DFT results

Formula & Symmetry & System & experiment & Method & Remark & Result \\
\hline
Tm$_3$N$_2$ & P$\bar{3}$m1 & (10$\bar{1}$3) surface plane & - & r2SCAN+D4 & - & surface energy 1.43 J/m2 \\
ScLiS$_2$ & R$\bar{3}$m & - & - & r2SCAN+rVV10 & - & volume 17.7 Å³/atom \\
Ba3Pb2(BO3)3Br & C2221 & - & - & DD-r2SCANH with spin-orbit coupling & - & excess of the least direct gap over the band gap by DD-r2SCANH 0.07 eV \\
Bi2O2(TeO3) & Aem2 & - & - & r2SCAN (on a learned potential's structures, which DFT didn't relax again where its forces were small, with any size correction from that potential's own relaxations) & - & migration barrier for interstitial Cu along the easiest path 0.406 eV \\
Ga$_2$MgSiN$_4$ & I$\bar{4}$2m & - & - & derived from HSE06, and from the study of self-trapping (r2SCAN+rVV10, with the carrier's self-interaction removed), with any spin-orbit correction & - & computed band gap, with any spin-orbit shift, less the depth of the self-trapped hole's level 3.54 eV \\
Zr3PtC & Cmcm & - & - & r2SCAN+rVV10 & - & computed band gap 0.00 eV \\
MoSc$_6$O$_{12}$ & R$\bar{3}$ & - & - & r2SCANh & - & computed least direct gap 3.79 eV; computed band gap with spin-orbit coupling 3.66 eV; density 4.34 g/cm³; energy above competing phases 12 meV/atom \\
AlHfAu$_2$ & Fm$\bar{3}$m & - & - & r2SCAN meta-GGA & - & density 14.08 g/cm³; energy above competing phases 46 meV/atom; cohesive energy 4.73 eV/atom; states at Fermi level 0.26 per eV per atom \\
SnCsTeSe$_2$ & P$\bar{1}$ & (001) surface plane & - & r2SCAN+rVV10 & - & surface energy 0.18 J/m2 \\
AlCo$_6$Fe$_5$ & Immm & - & - & r2SCAN meta-GGA & - & formation energy -0.28 eV/atom \\
AlGaZnS$_4$ & I$\bar{4}$ & (100) surface plane & - & r2SCAN+rVV10 & - & ionization potential 6.55 eV \\
Ga$_9$Ni$_2$Y$_3$ & Immm & (123) surface plane & - & r2SCAN meta-GGA & on (123), next to Ga and Y, at a higher saddle than the lowest, with the bond at 1.11 Å & transition-state energy for splitting H2 in r2SCAN 0.06 eV \\
Ni$_2$Te$_4$I & C2 & - & - & HSE06 hybrid DFT & - & computed band gap 0.00 eV \\
Ir$_2$Ge$_5$ & C2/c & interstitial O atom & - & r2SCAN meta-GGA & - & binding energy of one added O atom 1.03 eV; volume that one added O atom takes up 8.9 Å³; change of the cell's net moment with one O atom added 0.00 μB \\
CaPt4Ga2 & P42/mnm & (211) surface & - & r2SCAN meta-GGA & - & surface energy 1.34 J/m2 \\
InBiSe & Pnma & - & - & G₀W₀@r2SCAN & - & computed band gap by G0W0 1.11 eV \\
orthorhombic TaNaO$_3$ & Pnma & - & volume 12.54 Å³/atom (diffraction) & r2SCAN meta-GGA & - & volume 11.7 Å³/atom \\
ScY$_5$N$_6$ & C2/m & - & - & r2SCAN+rVV10 & - & bulk modulus 178 GPa \\
BeCd$_4$Te$_5$ & I$\bar{4}$m2 & - & - & HSE06 hybrid DFT & - & computed band gap 1.83 eV \\
MgNi3Rh3P4 & P-6m2 & (20-21) surface & - & r2SCAN meta-GGA & on the NiP side of (20−21), next to Rh & barrier to splitting adsorbed CH4 in r2SCAN 0.58 eV; barrier to splitting gaseous CH4 in r2SCAN 0.473 eV; transition-state energy for splitting CH4 in r2SCAN 0.47 eV \\
Ag8Hf4SbO4(PO4)7 & P1 & - & - & r2SCANh & - & computed band gap with spin-orbit coupling 2.92 eV; density 5.34 g/cm³; energy above competing phases 64 meV/atom \\
cubic NbBaO$_3$ & - & - & - & r2SCAN meta-GGA & - & shear modulus 100 GPa; Young's modulus 253 GPa \\
InAgSeS & I2$_1$2$_1$2$_1$ & - & - & HSEsol & - & computed least direct gap 1.15 eV; density 5.45 g/cm³; energy above competing phases 4 meV/atom \\
NbLi$_7$O$_6$ & R3 & - & - & r2SCAN meta-GGA & - & computed least direct gap 4.49 eV \\